{"compound": "MgTi2SnO6", "space_group": "P-3", "method": "DFT-HSE06", "calculated min. direct gap [eV]": 3.16}
{"compound": "BaCo2O5Sr", "space_group": "Pmmm", "method": "r2SCAN+U", "calculated min. direct gap [eV]": 1.29}
{"compound": "potassium orthovanadate (K3VO4)", "space_group": "Fmm2", "system": "treated as non-magnetic", "method": "DFT-r2SCAN", "calculated min. direct gap [eV]": 4.32}
{"compound": "lithium hydrosulfide (LiHS)", "space_group": "Pmc2_1", "method": "DFT-PBE", "calculated min. direct gap [eV]": 3.47}
{"compound": "rhombohedral cesium lead fluoride", "method": "DFT-HSE06", "calculated min. direct gap [eV]": 4.79}
{"compound": "rosiaite-type manganese antimonate", "lab value": "MnSb2O6 (P321): band gap = 1.78 eV (nanostructure, photoacoustic spectroscopy)", "method": "DFT-r2SCAN", "calculated min. direct gap [eV]": 1.41}
{"compound": "half-Heusler LiMgSb", "method": "r2SCANh", "calculated min. direct gap [eV]": 2.85, "calculated Eg (with SOC) [eV]": 1.70, "crystallographic density Dx [g/cm³]": 3.50, "E_hull (compound itself excluded from the hull) [meV atom⁻¹]": -85}
{"compound": "As2CdZr", "space_group": "P-4m2", "method": "DFT-r2SCAN", "calculated min. direct gap [eV]": 1.66}
{"compound": "AsB2P", "space_group": "Pna2_1", "method": "DFT-HSE06", "calculated min. direct gap [eV]": 1.82}
{"compound": "Rb2SnTe5", "space_group": "I4/mcm", "method": "DFT-HSE06", "calculated min. direct gap [eV]": 1.11}
{"compound": "BC2NaO6", "space_group": "P-4m2", "method": "DFT-HSE06", "calculated min. direct gap [eV]": 6.74, "crystallographic density Dx [g/cm³]": 2.27, "E_hull (compound itself excluded from the hull) [meV atom⁻¹]": 105}
{"compound": "Fe2S4V", "space_group": "Pc", "method": "r2SCAN+rVV10", "calculated min. direct gap [eV]": 0.09}
{"compound": "2H-tin disulfide", "space_group": "P-3m1", "lab value": "smallest direct gap = 2.88 eV (optical measurement)", "method": "DFT-HSE06", "calculated min. direct gap [eV]": 2.72}
{"compound": "LaO5SrTa", "space_group": "C2", "method": "DFT-HSE06", "calculated min. direct gap [eV]": 5.34}
{"compound": "cristobalite-type BAsO4", "space_group": "I-4", "lab value": "density = 3.64 g/cm³", "method": "DFT-HSE06", "calculated min. direct gap [eV]": 7.42, "crystallographic density Dx [g/cm³]": 3.56, "E_hull (compound itself excluded from the hull) [meV atom⁻¹]": -78}
{"compound": "CuF2H2NiO2", "space_group": "P2_1", "method": "DFT-HSE06", "calculated min. direct gap [eV]": 4.09}